DFT results

* rock-salt titanium(III) nitride in Fm-3m, cubic: GFN1-xTB (tight binding) V/N 9 Å3/atom [expt.: volume = 9.49 Å³/atom (diffraction)]
* PbCl2F in I4/mmm: PET-MAD-S 1.6 (machine-learned potential) ΔE_f -1.4 eV per atom
* O1 S1 Zn2 in I-42d, tetragonal, (100) biaxial strain, ε = -1.2%: MACE-MPA-0 (machine-learned potential) V/N 16 Å3/atom
* Ge1 O8 Sn1 Ti2 in Cmmm, orthorhombic: PBEsol (remark: without LO-TO splitting) maximum zone-center phonon frequency (no LO-TO splitting) 779 cm⁻¹
* Ca1 Rh2 Si1 Tl1 in I4mm, tetragonal, pressure: 5 GPa: HSE12s N(E) within ~0.2 eV of E_F 0.309 states/eV per atom
* B2AsP in P3m1, 4 + 4 superlattice: r2SCAN average lattice thermal conductivity at 300 K 316.2 W m⁻¹ K⁻¹, lattice contribution to the thermal conductivity normal to the c axis at 300 K 428.3 W m⁻¹ K⁻¹, lattice contribution to the c-axis thermal conductivity at 300 K 92.11 W m⁻¹ K⁻¹, average κ_L at 300 K (isotopically pure) 342.5 W m⁻¹ K⁻¹
* As2 Cd2 Cs1 K1 in P4mm, tetragonal: r2SCAN ΔE_f -0.5 eV per atom
* In4 N4 S1 Zn1 in R3m, rhombohedral, (0001) biaxial strain, ε = +2%: PET-OMAD-S (machine-learned potential) E_strained − E_unstrained 9.143 meV atom⁻¹, average in-plane normal stress (+ tensile, − compressive) 4.402 GPa
* Al1 F6 Li1 Rb2 in P-3m1, trigonal: r2SCAN (remark: without LO-TO splitting) maximum zone-center phonon frequency (no LO-TO splitting) 708 cm⁻¹
* Cu1 Eu1 Ir1 Zn1 in R3m, rhombohedral: PBEsol+U magnetic moment per atom 1.8 μ_B/atom
* Cu2 Ge1 Se3 Te1 Zn1 in Cm, monoclinic: HSEsol (remark: doubtful) theoretical energy band gap 0.7 eV
* InTe in R3m, -4.5% biaxial strain in the (0001) plane, other dimensions held: PET-MAD-S 1.6+D3(BJ) (machine-learned potential) (remark: without LO-TO splitting) maximum zone-center phonon frequency (no LO-TO splitting) 226 cm⁻¹
* Cs2 F6 Li1 Rh1 in P-3m1, trigonal: HSE06 (remark: doubtful: it includes the strain energy of another functional's geometry) ΔE_f -2.6 eV per atom
* C1 Si2 Sn1 in Fmm2, orthorhombic: PET-MAD-S 1.6 (machine-learned potential) Voigt–Reuss–Hill shear modulus 52.15 GPa, Hill-averaged Young's modulus 133.2 GPa, isotropic Poisson ratio (VRH) 0.277, aggregate compressional wave velocity V_P 6.358 km/s, shear sound speed (polycrystalline) 3.529 km/s, θ_D^el 442.2 K
* Ga1 In1 O8 P2 in C2, monoclinic: HSE06 lowest optical phonon frequency at Γ (imaginary shown as negative) 54.73 cm⁻¹
* Br4 Cs2 In1 K1 in P2/m, monoclinic, pressure: 3 GPa: HSE06 theoretical energy band gap 3.5 eV